DFT results

monoclinic KNaH2Te2 (space group Pm, #6), uniaxially strained by +3.6% along [010] by DFT-PBE => calculated lowest direct bandgap 2.097 eV
Cs2CuSbF6 (space group P4/mmm), at 10 GPa by PBE0 => calculated lowest direct bandgap 0.647 eV
Pb2ZrSnO6 (space group P4/mmm), on the lattice of Pb2TiSnO6 by DFT-PBE => calculated lowest direct bandgap 2.534 eV
tetragonal Cs3Tl2Cl5 (space group P4/mmm, #123) by HSE06@PBE => calculated lowest direct bandgap 4.731 eV
hexagonal Sc2GaAlO6 (space group P-6m2, #187) by GW (G0W0@PBE) => calculated lowest direct bandgap 5.302 eV
rhombohedral HgB2TiO6 (space group R-3, #148), +1.5% biaxial strain parallel to (0001) by GW (G0W0@PBEsol) => calculated lowest direct bandgap 4.096 eV
cubic Ba2TiSnO6 (space group Fm-3m, #225) by HSEsol => calculated lowest direct bandgap 4.675 eV
TiHfS2Se2 (space group P3m1) by DFT-HSE06 (remark: doubtful: the step to a band edge, which was taken from another method's bands, may not hold here) => calculated lowest direct bandgap 0.815 eV
PbSb2Te4 (space group R-3m), +1.5% biaxial strain in the (0001) plane by PBEsol0 => calculated lowest direct bandgap 0.930 eV
trigonal Na3BrI2 (space group P-3m1, #164), +1% biaxial strain parallel to (0001) by PBE0@PBE => calculated lowest direct bandgap 5.058 eV
rhombohedral La2GeCl2 (space group R-3m, #166) by DFT-HSE06 => calculated lowest direct bandgap 0.784 eV
LaCuOSe (space group P4/nmm), -2.4% biaxial strain in the (001) plane by GW (G0W0@PBE) => calculated lowest direct bandgap 2.599 eV [measured: unstrained LaCuOSe (P4/nmm): band gap = 2.8 eV (powder, diffuse reflectance absorption edge)]
rhombohedral KBe2BO3F2 (space group R32, #155) by DFT-r2SCAN => calculated lowest direct bandgap 6.994 eV [measured: optical gap = 8.45 eV (UV absorption edge)]
Janus SnSSe by DFT (LDA) => calculated lowest direct bandgap 1.007 eV
tetragonal ordered Si0.5Ge2.5N4 (space group I-4, #82), +2% biaxial strain parallel to (001) by HSE06@PBE => calculated lowest direct bandgap 3.203 eV
orthorhombic ordered WS1.5Se0.5 (space group Pmm2, #25) by rev-vdW-DF2 => calculated lowest direct bandgap 1.223 eV